Computed values

| Crystal | Space group | System | Functional | Remark | Result | lab value |
|---|---|---|---|---|---|---|
| RbAgF5 | C2/m | - | PET-MAD-S 1.6 (machine-learned potential) | - | ΔH$_f$ -1.70 eV per atom | - |
| SiP | P-3m1 | +0.5% biaxial strain in the (0001) plane | LDA | - | cell volume per atom 19.6 Å3/atom | unstrained SiP (Cmc21): volume 20.64 Å³/atom (293 K, diffraction) |
| In2ZnGeN4 | I-4 | - | r²SCAN | - | ΔH$_f$ -0.18 eV per atom | - |
| trigonal Lu3 N4 Zr2 | No. 164 | using the Y$_3$Zr$_2$N$_4$ cell parameters | LDA (VWN)+SOC | - | density of states within about 0.2 eV of the Fermi energy 0.412 states/eV per atom | - |
| orthorhombic C1 La1 Ni2 Sb1 | No. 63 | - | MACE-MPA-0 (machine-learned potential) | without LO-TO splitting | highest optical phonon frequency at Γ 745 cm-1 | - |
| SrInFeF₆ | P3m1 | constrained to the BaInFeF₆ lattice | PBEsol+DMFT | - | theoretical band-gap energy 4.39 eV | - |
| rhombohedral C1 In1 O1 Y1 | No. 166 | - | LDA | - | ΔH$_f$ -1.26 eV per atom | - |
| hexagonal Li1 Te2 V1 | No. 194 | biaxially strained by -1% in the (0001) plane | HSE06 | - | ε$_{zz}$ (z normal to the (0001) plane) 0.688 % | - |
| trigonal Ga1 P1 S1 Si1 | No. 156 | - | PET-OMat-S+D3(BJ) (machine-learned potential) | - | G$_{VRH}$ 29.91 GPa; Hill Young's modulus E$_H$ 72.06 GPa; single-crystal elastic constant C11 143.0 GPa; single-crystal elastic constant C12 32.04 GPa; single-crystal elastic constant C13 12.01 GPa; single-crystal elastic constant C33 40.25 GPa | - |
| monoclinic Br2 Cs2 I4 Th1 | No. 12 | - | r²SCAN | - | cell volume per atom 46.8 Å3/atom | - |
| monoclinic O6 Sr5 Zn1 | No. 12 | - | r2SCAN+D3(BJ)-ATM | without LO-TO splitting | highest optical phonon frequency at Γ 463 cm-1 | - |
| orthorhombic Au1 Pd4 | No. 71 | - | r²SCAN | - | maximum first-shell bond length around palladium 2.879 angstrom | - |
| trigonal ordered SnSi$_{1.5}$Ge$_{0.5}$C$_2$ | No. 156 | uniaxial strain ε = +0.5% along [11-20] | r²SCAN | - | density of states within about 0.2 eV of the Fermi energy 0.089 states/eV per atom; strain energy 0.279 meV per atom; uniaxial stress (tension positive) 1.201 GPa | - |
| NaGaH4 | F-43m | - | WC | - | electron band mass 0.47 m0 | - |
| FeRh2In | P4/mmm | -1.5% uniaxial strain along [100] | r²SCAN | - | magnetization M 1.16 μB/atom | - |
| orthorhombic Al1 As3 In2 | No. 36 | - | GGA-PBEsol | - | lowest zone-center optical phonon frequency (negative if imaginary) 43.89 cm-1; direction-averaged lattice contribution to the thermal conductivity at room temperature 12.08 W/m-K; mean phonon thermal conductivity κ$_{ph}$ at room temperature, excluding phonon-isotope scattering 12.09 W/m-K | - |
| rhombohedral As1 Ga2 In3 N4 | No. 160 | - | SevenNet-l3i5 (machine-learned potential) | - | cell volume per atom 16.5 Å3/atom | - |
| orthorhombic Ag1 Ir2 Sc3 | No. 65 | using the Sc$_3$Ir$_2$Cu cell parameters | HSE06 | - | theoretical band-gap energy 0.00 eV | - |
| hexagonal Mg1 Mo1 N2 | No. 194 | uniaxial strain ε = +1% along [0001] | GGA-PBEsol | - | lowest zone-center optical phonon frequency (negative if imaginary) 118.4 cm-1; mean electronic dielectric constant ε$_∞$ 11.42; orientationally averaged refractive index in the long-wavelength limit 3.380 | - |
| Hg2GePbBi4 | I-4 | - | HSE06 | - | density of states within about 0.2 eV of the Fermi energy 0.135 states/eV per atom | - |
| InGa3N4 | R3m | - | MS0 | - | theoretical smallest valence-to-conduction band gap at the same k-point 0.721 eV | In0.25Ga0.75N (alloy, wurtzite, P63mc): band gap 2.71 eV (film, spectroscopic ellipsometry) |
| Sn7Ge6PbSi2 | Pm | - | TM | doubtful: it includes the strain energy of another functional's geometry | ΔH$_f$ 0.13 eV per atom | - |
| tetragonal Be1 Se2 Zn1 | No. 122 | - | PBEsol+D3(BJ) | - | theoretical smallest valence-to-conduction band gap at the same k-point 2.421 eV | - |
| orthorhombic Ni2 V1 | No. 63 | using the NbNi$_2$ cell parameters | TASK | - | density of states within about 0.4 eV of the Fermi energy 0.771 states/eV per atom | - |
| NaLi3B2F10 | C2/m | +1% biaxial strain in the (001) plane, other dimensions held | GGA-PBEsol | - | lowest zone-center optical phonon frequency (negative if imaginary) -71.34 cm-1 | - |
| monoclinic Be2 F5 Rb1 | No. 5 | [010]–[100] shear strain: +1.5% | HSE06 | - | theoretical smallest valence-to-conduction band gap at the same k-point 9.619 eV | - |
| trigonal C1 V2 | No. 164 | uniaxially strained by +2.4% along [11-20], zero transverse strain | HSE06 | - | theoretical band-gap energy 0.00 eV | unstrained VC0.5 (alloy, orthorhombic, Pbcn): band gap 0 eV (a metal, no gap) |
| Cd3BeSe4 | R3m | - | PET-OMat-S (machine-learned potential) | - | cell volume per atom 26.6 Å3/atom | - |
| rhombohedral Ba1 Cu2 Rh1 | No. 166 | - | MACE-MPA-0 (machine-learned potential) | - | G$_{VRH}$ 20.36 GPa; Hill Young's modulus E$_H$ 54.65 GPa; single-crystal elastic constant C11 135.1 GPa; single-crystal elastic constant C12 67.13 GPa; single-crystal elastic constant C13 17.38 GPa; single-crystal elastic constant C33 81.41 GPa | - |
| triclinic CuSeO$_3$ (cupric selenite) | No. 2 | - | r2SCAN+D4 | not the ground state | magnetization M 0.20 μB/atom | CuSeO3 (Pnma): saturation moment per atom 0.16 μB (powder, SQUID magnetometry in 1 T) |
| rhombohedral Al$_2$CO (aluminium monoxycarbide) | No. 166 | - | r²SCAN | - | unit-cell parameter a 3.062 angstrom; lattice parameter c 29.26 angstrom; density 3.437 g/cc; nearest-neighbor distance averaged over all atoms 1.950 angstrom | Al2CO (wurtzite, P63mc): density 3.09 g/cm³ (X-ray density) |
| cubic O1 Te3 Zn4 | No. 215 | biaxially strained by +1.5% in the (001) plane | r²SCAN | doubtful | density of states within about 0.2 eV of the Fermi energy 0.128 states/eV per atom | - |